With CHGNet 0.3.0 (machine-learned potential), we obtain for FeO [#225] (+4.5% axial strain in the [111] direction) a volume of 10.7 Å^3/atom. Experiment gives unstrained FeO (Fm-3m) a volume of 10.12 Å³/atom (298 K, diffraction).

With PET-OMat-S (machine-learned potential), we obtain for Zn$_{3}$NCl$_{3}$ [#221] a volume of 16.7 Å^3/atom.